With DFT (PBE), we obtain for rock salt barium monotelluride [Fm-3m] a bulk modulus of 28 GPa. When it is measured, the bulk modulus is 34.1 GPa (298 K, isothermal).
Calculations on SnGeSi4O12 [C2] with rigid-ion Morse (force field) yield a mean atomic volume of 14 A^3/atom.
With hybrid DFT (HSE06), we obtain for a 2D sheet of aurous chloride (AuCl) a calculated VBM–CBM gap of 3.4 eV.
With DFT (PBEsol), we obtain for a 2D sheet of stannous selenide (SnSe) (remark: without LO-TO splitting) an ω_max(Γ) of 197 cm-1.
With rSCAN, we obtain for monoclinic TaLi5O5 [C2/m] (+1.6% uniaxial strain along [100]) an E(ε) − E(0) of 1.034 meV/atom and a σ_uniaxial (tensile > 0) of 2.435 GPa.
With DFT (PBE), we obtain for tetragonal GeZrO4 [P-4m2] a mean atomic volume of 11 A^3/atom. Experiment gives GeZrO4 (I41/a) a volume of 10.41 Å³/atom (diffraction).
With HSE06@PBE, we obtain for rhombohedral AuRb5Sb2 [R-3m] a calculated minimum vertical band gap of 1.390 eV.
With DFT (PBE), we obtain for orthorhombic VHf3O8 [Amm2] (on the lattice of Hf3SnO8) a calculated VBM–CBM gap of 0.0 eV.
Calculations on tetragonal NbHfO4 [I4_1/a] with AM05 (remark: doubtful) yield a near-Fermi-level density of states (DOS, window half-width ≈ 0.4 eV) of 0.624 states/eV per atom.
Calculations on monoclinic ordered GaP0.5As0.5 [Cm] (+0.8% uniaxial strain along [001]) with GLLB-SC yield a hole eff. mass (directional harmonic avg.) of 0.215 m_e.
Calculations on cubic BiPb [Pm-3m] with DFT (PBE) yield a mean atomic volume of 32 A^3/atom.
With DFT (PBE), we obtain for tetragonal niobium monophosphide (NbP) [I4_1md] (+2% biaxial strain in the (001) plane, other dimensions held) an E(ε) − E(0) of 17.50 meV/atom and a mean in-plane normal stress in the tension-positive convention of 8.707 GPa.